Simulation summary

[SevenNet-0 (machine-learned potential)] barium gold indium germanide (BaAuIn2Ge) (I4mm): lowest optical phonon at the zone centre (negative if imaginary) = 32.17 cm⁻¹
[rigid-ion Morse (force field)] scandium zinc oxide (Sc2ZnO4) (R3m): volume = 12.4 Å³ per atom
[r2SCAN+rVV10] ordered Mo0.25W0.75S2 (P-6m2): lowest optical phonon at the zone centre (negative if imaginary) = 129.5 cm⁻¹
[r2SCAN+D4] chalcopyrite-type CuN2P, uniaxial strain ∥ [001]: -3.6%, transverse dimensions constant: mean electronic relative permittivity = 6.028, long-wavelength refractive index (mean over directions) = 2.455, birefringence (extraordinary less ordinary index) = -0.052
[DSH] CaAuO2 (C2/m), on the lattice of SrAuO2: calculated smallest direct gap = 3.118 eV
[PET-OMAD-S (machine-learned potential)] Sc-Ag-Ir compound Sc3AgIr2 (P-3m1): transverse speed of sound in a polycrystal = 2.111 km/s, elastic Debye temperature = 274.7 K
[DFT-PBEsol] AsBe4K4P3 (Imm2) (remark: doubtful): mean electron effective mass = 0.42 electron masses
[DFT-PBEsol] SiGe (P21), -1% uniaxial strain along [100]: volume = 18.9 Å³ per atom
[DFT-PBEsol] cadmium mercury zinc sulfide (CdHgZn3S5) (Imm2): formation energy = -0.65 eV per atom
[DFT-PBEsol] Ca4SSe5Sn2 (C2): formation energy = -1.51 eV per atom
[DFT-HSE06] W-Ir-Ti-Al compound WIrTiAl (F-43m): lowest optical phonon at the zone centre (negative if imaginary) = 114.1 cm⁻¹
[SCAN+rVV10] Al6As3GaSb4 (R3m): mean electron effective mass = 0.10 electron masses
[DFT-r2SCAN] Ba2MgAs2 (Cmc21): formation energy = -1.27 eV per atom
[WC] barium lutetium selenide (BaLu2Se4) (Fd-3m): calculated band gap = 2.09 eV
[DFT-PBEsol] AuAsTe4 (C2/m), at 6 GPa: lowest optical phonon at the zone centre (negative if imaginary) = 48.18 cm⁻¹
[DFT-r2SCAN] zinc hafnium arsenide (ZnHfAs2) (R-3m): density of states within about 0.2 eV of the Fermi level = 0.216 states/eV per atom, mean Fermi velocity = 6.082 10⁵ m/s
[DFT-r2SCAN] gamma titanium monoaluminide, -1% uniaxial deformation along [001]: volume = 16.0 Å³ per atom
[r2SCAN+rVV10] indium aluminum gallium nitride (In5AlGa2N8) (Cm): formation energy = -0.42 eV per atom
[PET-OMAD-S (machine-learned potential)] AgInSe2 (silver indium diselenide) (R-3m), +1.5% uniaxial deformation along [1-100]: volume = 21.8 Å³ per atom [measured: unstrained AgInSe2 (I-42d): volume 27.00 Å³/atom (diffraction)]
[DFT-r2SCAN] Ca2NI (P63/mmc), +2% biaxial strain in the (10-10) plane: lowest optical phonon at the zone centre (negative if imaginary) = 47.51 cm⁻¹, mean electronic relative permittivity = 5.099, long-wavelength refractive index (mean over directions) = 2.258
[DFT-PBEsol] V3N (P6322): volume = 11.2 Å³ per atom
[r2SCAN-L] scandium hafnium boride (ScHf2B6) (P6/mmm): density of states within about 0.2 eV of the Fermi level = 0.162 states/eV per atom
[HISS] AlKO4Si (I-4), (110) plane strained biaxially by +3.6%, remaining dimensions unchanged: calculated band gap = 6.89 eV
[DFT-PBEsol] Al2In2PSb3 (R3m), (0001) biaxial strain, ε = -1%: density of states within about 0.2 eV of the Fermi level = 0.056 states/eV per atom, energy relative to the unstrained cell = 1.926 meV/atom, mean in-plane stress, positive in tension = -1.064 GPa
[MACE-MPA-0 (machine-learned potential)] AlCoH2O4 (Cm) (remark: doubtful: it includes the strain energy of another functional's geometry): energy of mixing from HCoO2 and HAlO2 in the Cmc21 structure = 6.370 meV/atom
[PBE0] ordered Al0.75Ga0.25N (P-43m): calculated band gap = 5.36 eV [measured: Al0.75Ga0.25N (alloy, wurtzite, P63mc): band gap 5.25 eV (film, 300 K, deep-UV photoluminescence)]
[AM05] SnSe2 (tin(IV) selenide) (Fdd2) (remark: doubtful: it includes the strain energy of another functional's geometry): formation energy = -0.30 eV per atom [measured: SnSe2 (P-3m1): formation enthalpy -120 kJ/mol (298 K, thermochemical tables)]
[rSCAN] ZrHfGe2Sb2 (P4mm): formation energy = -0.59 eV per atom
[DFT-HSE06] lanthanum copper indium oxide (LaCu2InO4) (P-3m1), (0001) biaxial strain, ε = -1.5%: lattice constant a = 3.543 Å, lattice constant c = 11.56 Å, density = 5.878 g/cm³, mean distance to the nearest neighbour = 1.942 Å, shortest distance from Cu to its first shell of neighbours = 1.815 Å, longest distance from Cu to its first shell of neighbours = 1.828 Å
[optB88-vdW] francium gold bromide (Fr4AuBr3) (Cmmm): calculated band gap = 3.08 eV
[DFT-PBEsol] ClN3Sn (P21/m): calculated smallest direct gap = 2.259 eV
[PET-OMat-S (machine-learned potential)] MgSe3Te2Zn4 (R3m): volume = 26.8 Å³ per atom